Calculated properties

MgZn2SeTe2 in P3m1 / DFT-PBE / theoretical density: 4.678 g/cm3 / average nearest-neighbor distance: 2.629 Å / lattice constant a: 4.336 Å / c: 10.67 Å / avg. NN distance at the Zn site (4 neighbors): 2.641 Å
La2CdGe in No. 38 / DFT-PBE / theoretical density: 6.494 g/cm3 / average nearest-neighbor distance: 3.035 Å / lattice constant a: 4.427 Å / lattice constant b: 4.551 Å / c: 11.75 Å / avg. NN distance at the Ge site (9 neighbors): 3.211 Å
ReSSe in P-3m1 / PBE+D3(BJ) / theoretical density: 9.157 g/cm3 / average nearest-neighbor distance: 2.434 Å / lattice constant a: 3.159 Å / c: 12.48 Å / avg. NN distance at the Re site (6 neighbors): 2.471 Å
Li2TaSbO6 in No. 148 / DFT-PBEsol / theoretical density: 6.535 g/cm3 / average nearest-neighbor distance: 1.963 Å / lattice constant a: 5.165 Å / c: 13.62 Å / avg. NN distance at the Sb site (6 neighbors): 1.989 Å
lithium monoarsenide (LiAs) in No. 123 / DFT-PBEsol / theoretical density: 4.317 g/cm3 / average nearest-neighbor distance: 2.805 Å / lattice constant a: 2.805 Å / c: 4.001 Å / avg. NN distance at the As site (12 neighbors): 2.813 Å [measured: LiAs (monoclinic, P21/c): density = 3.77 g/cm³ (X-ray)]
NbSnS3Se in No. 156 / PBE+D3(BJ) / theoretical density: 5.148 g/cm3 / average nearest-neighbor distance: 2.560 Å / lattice constant a: 3.479 Å / c: 11.90 Å / avg. NN distance at the Nb site (6 neighbors): 2.557 Å
TaNbN2 in No. 44 / DFT-PBEsol / theoretical density: 11.78 g/cm3 / average nearest-neighbor distance: 2.214 Å
SrSc2TiO6 in No. 155 / DFT-r2SCAN / theoretical density: 4.208 g/cm3 / average nearest-neighbor distance: 1.968 Å / lattice constant a: 5.568 Å / c: 14.17 Å / avg. NN distance at the Sc site (6 neighbors): 2.123 Å
TaNb2ZrN4 in No. 160 / DFT-PBE / theoretical density: 9.617 g/cm3 / average nearest-neighbor distance: 2.213 Å / lattice constant a: 3.154 Å / c: 30.90 Å / avg. NN distance at the Zr site (6 neighbors): 2.281 Å
MgSnSSe in No. 25 / DFT-PBE / theoretical density: 4.296 g/cm3 / average nearest-neighbor distance: 2.665 Å / lattice constant a: 4.115 Å / lattice constant b: 5.587 Å / c: 4.272 Å / avg. NN distance at the Mg site (6 neighbors): 2.951 Å
Ca2SrP2O8 in No. 166 / DFT-PBEsol / theoretical density: 3.906 g/cm3 / average nearest-neighbor distance: 1.740 Å / lattice constant a: 5.271 Å / c: 18.96 Å / avg. NN distance at the Ca site (10 neighbors): 2.591 Å
MgCdAsCl in P3m1 / DFT-PBEsol / theoretical density: 3.714 g/cm3 / average nearest-neighbor distance: 2.542 Å / lattice constant a: 4.418 Å / c: 6.537 Å / average distance from the Cd site to its first coordination shell: 2.496 Å
SnTi3S8 in No. 81 / DFT-PBEsol / theoretical density: 2.905 g/cm3 / average nearest-neighbor distance: 2.275 Å / lattice constant a: 5.452 Å / c: 9.976 Å / avg. NN distance at the S site (2 neighbors): 2.300 Å
Sb in Pm-3m / DFT-PBEsol / theoretical density: 7.022 g/cm3 / average nearest-neighbor distance: 3.065 Å / lattice constant a: 3.065 Å / avg. NN distance at the Sb site (6 neighbors): 3.065 Å [measured: a = 3.16 Å (diffraction); Sb (R-3m): density = 6.6 g/cm³ (specific gravity)]
vanadium hemicarbide (V2C) in No. 227 / DFT-PBEsol / theoretical density: 5.865 g/cm3 / average nearest-neighbor distance: 1.997 Å / lattice constant a: 8.020 Å / avg. NN distance at the V site (3 neighbors): 1.997 Å [measured: V2C (Fe2N type, P63/mmc): density = 5750 kg/m³]
CuGaSeTe in No. 187 / PBE+D3(BJ) / theoretical density: 5.755 g/cm3 / average nearest-neighbor distance: 2.468 Å / lattice constant a: 4.056 Å / c: 13.76 Å / avg. NN distance at the Cu site (4 neighbors): 2.450 Å
AlBN2 in No. 156 / DFT-PBEsol / theoretical density: 3.315 g/cm3 / average nearest-neighbor distance: 1.641 Å / lattice constant a: 2.853 Å / c: 4.675 Å / avg. NN distance at the Al site (4 neighbors): 1.827 Å
ZrHf3Si4 in Pmm2 / DFT-PBE / theoretical density: 8.545 g/cm3 / average nearest-neighbor distance: 2.721 Å / lattice constant a: 3.908 Å / lattice constant b: 7.556 Å / c: 4.865 Å / average distance from the Hf site to its first coordination shell: 2.958 Å
Al2GaAs3 in No. 44 / DFT-r2SCAN / theoretical density: 4.223 g/cm3 / average nearest-neighbor distance: 2.456 Å / lattice constant a: 4.013 Å / lattice constant b: 12.04 Å / c: 5.672 Å / avg. NN distance at the Al site (4 neighbors): 2.456 Å
fluorite-type strontium dichloride in No. 225, (001) in-plane biaxial strain of +2% / DFT-PBEsol / theoretical density: 3.105 g/cm3 / average nearest-neighbor distance: 3.020 Å / shortest Sr–X distance (X in the first shell): 3.020 Å / longest Sr–neighbour distance in the first coordination sphere: 3.020 Å / relative change in the (001) interplanar spacing: -1.045 % [measured: unstrained SrCl2 (cubic, Fm-3m): density = 3.052 g/cm³ (298 K)]
Hf2VC3 in No. 139 / DFT-PBEsol / theoretical density: 10.99 g/cm3 / average nearest-neighbor distance: 2.149 Å / lattice constant a: 3.176 Å / c: 13.30 Å / avg. NN distance at the V site (6 neighbors): 2.204 Å
IrNiCu2Al4 in No. 47 / DFT-PBE / theoretical density: 7.627 g/cm3 / average nearest-neighbor distance: 2.559 Å / lattice constant a: 2.958 Å / lattice constant b: 5.966 Å / c: 5.996 Å / avg. NN distance at the Ir site (14 neighbors): 2.757 Å
Al2YN3 in No. 71 / DFT-PBE / theoretical density: 4.735 g/cm3 / average nearest-neighbor distance: 2.080 Å / lattice constant a: 3.045 Å / lattice constant b: 4.621 Å / c: 9.215 Å / avg. NN distance at the Al site (6 neighbors): 2.166 Å
ThFe2H2 in P6/mmm / DFT-r2SCAN / theoretical density: 9.434 g/cm3 / average nearest-neighbor distance: 2.038 Å / lattice constant a: 4.265 Å / c: 3.863 Å / avg. NN distance at the Fe site (2 neighbors): 1.931 Å
RuSi2 in No. 225 / DFT-PBE / theoretical density: 5.707 g/cm3 / average nearest-neighbor distance: 2.458 Å / lattice constant a: 5.678 Å / avg. NN distance at the Ru site (8 neighbors): 2.458 Å
In2SeS in No. 6, 61% unlike-species pairs, Pm ordering / PBE+D3(BJ) / theoretical density: 5.083 g/cm3 / average nearest-neighbor distance: 2.569 Å / lattice constant a: 6.847 Å / lattice constant b: 3.957 Å / c: 16.58 Å / cell angle beta (conventional cell): 97.85 deg
Ca2ScVO6 in No. 14 / DFT-PBE / theoretical density: 3.811 g/cm3 / average nearest-neighbor distance: 1.998 Å / lattice constant a: 7.789 Å / lattice constant b: 5.435 Å / c: 5.600 Å / cell angle beta (conventional cell): 90.51 deg
InGaPAs in No. 160 / DFT-PBE / theoretical density: 4.806 g/cm3 / average nearest-neighbor distance: 2.461 Å / lattice constant a: 4.140 Å / c: 20.28 Å / avg. NN distance at the As site (4 neighbors): 2.559 Å
bcc cobalt metal / DFT-PBE / theoretical density: 8.841 g/cm3 / average nearest-neighbor distance: 2.432 Å / lattice constant a: 2.808 Å / avg. NN distance at the Co site (8 neighbors): 2.432 Å [measured: a = 2.82 Å (bcc); Co (α, hexagonal, P63/mmc): density = 8.9 g/cm³]
zirconium oxide sulfide (ZrOS) in No. 216 / DFT-PBE / theoretical density: 4.812 g/cm3 / average nearest-neighbor distance: 2.499 Å / lattice constant a: 5.771 Å / avg. NN distance at the Zr site (8 neighbors): 2.499 Å [measured: ZrOS (phase not stated): density = 4.87 g/cm³]
Ni2PI in No. 8 / DFT-PBE / theoretical density: 6.245 g/cm3 / average nearest-neighbor distance: 2.317 Å / lattice constant a: 6.524 Å / lattice constant b: 3.715 Å / c: 6.117 Å / cell angle beta (conventional cell): 99.07 deg
willemite-II Si3N4 in I-43d, +2.4% uniaxial strain along [001] / DFT-PBE / theoretical density: 3.387 g/cm3 / average nearest-neighbor distance: 1.757 Å / shortest Si–X distance (X in the first shell): 1.756 Å / longest Si–neighbour distance in the first coordination sphere: 1.762 Å / average transverse strain: -0.822 % [measured: unstrained Si3N4 (hexagonal): density = 3.2 g/cm³ (293 K)]